Computed values

TlBaTaSe4 (space group P21/m)
functional: PBE
density: 5.71 g/cm³
energy above competing phases: -17 meV/atom
cohesive energy: 4.31 eV/atom

Ag2FeBr4 (space group Pmn21)
functional: r2SCAN+U+rVV10
volume: 28.7 Å³ per atom

La6UO12 (space group R-3)
functional: r²SCAN
density: 6.62 g/cm³
energy above competing phases: -54 meV/atom
cohesive energy: 7.06 eV/atom

UAu5 (space group F-43m)
functional: r²SCAN
volume: 20.0 Å³ per atom

CaHfF6 (space group Fm-3m)
functional: an optimally tuned hybrid (PBE-based, with a spin-orbit correction)
computed excess of the least direct gap over the band gap, by the optimally tuned hybrid: 0.00 eV

La4Co3Ni (space group Pmm2)
functional: PBE
formation energy: -0.12 eV per atom

NH4P (space group P21/c)
functional: r²SCAN
density: 1.24 g/cm³
energy above competing phases: 84 meV/atom
cohesive energy: 3.07 eV/atom

Rb2AgAs7 (space group R3)
functional: HSEsol
magnetic moment: 0.00 μB per atom

Sr3Al2P4 (space group C2/c)
functional: diffusion Monte Carlo on cohesion (with LDA's fixed nodes, against r2SCAN)
correction by diffusion Monte Carlo to the cohesive energy: -0.10 eV per atom

LaRhTe (space group Pnma)
functional: PBE
volume: 24.8 Å³ per atom

Li3Cr2O5 (space group P1)
functional: r2SCAN+U
volume: 8.5 Å³ per atom

Rb2CaPbBr6 (space group P4/m)
functional: HSE06
computed band gap: 3.56 eV

HoWC2 (space group Pnma)
functional: PBE
shear modulus: 119.6 GPa
Young's modulus: 302 GPa

beta-MoSi2
functional: HSE06
computed least direct gap: 1.11 eV

PbThI6 (space group P-31c)
functional: HSE06
computed band gap: 2.94 eV

CuZn2GaTe4 (space group I-42m)
functional: HSE06
volume: 28.4 Å³ per atom

EuBeSiO4 (space group Cc)
functional: PBE
magnetic moment: 1.00 μB per atom

ordered InSb0.25As0.75 (space group I-42m)
functional: r2SCAN+rVV10
computed band gap: 0.00 eV

As2SeS2 (space group Cc)
functional: r2SCAN+rVV10
volume: 26.8 Å³ per atom

Tl2CdBr4 (space group P42/mcm)
functional: r²SCAN
formation energy: -0.98 eV per atom

Ca2Au6Zn11 (space group R-3m)
functional: r²SCAN
formation energy: -0.35 eV per atom

CuCr2S4 (space group Cm)
functional: PBE
volume: 16.3 Å³ per atom
observed: CuCr2S4 (Fd-3m): volume 16.86 Å³/atom (diffraction)

ErRh2Si (space group Cmcm)
functional: PBE
bulk modulus: 148 GPa

Sm2CuFeO6 (space group P21/c), element: Fe
functional: PBEsol+U+V
mean U by linear response: 6.68 eV
mean V to the ligands by linear response: 1.05 eV
d share of the valence-band top by PBEsol+U+V: 13 %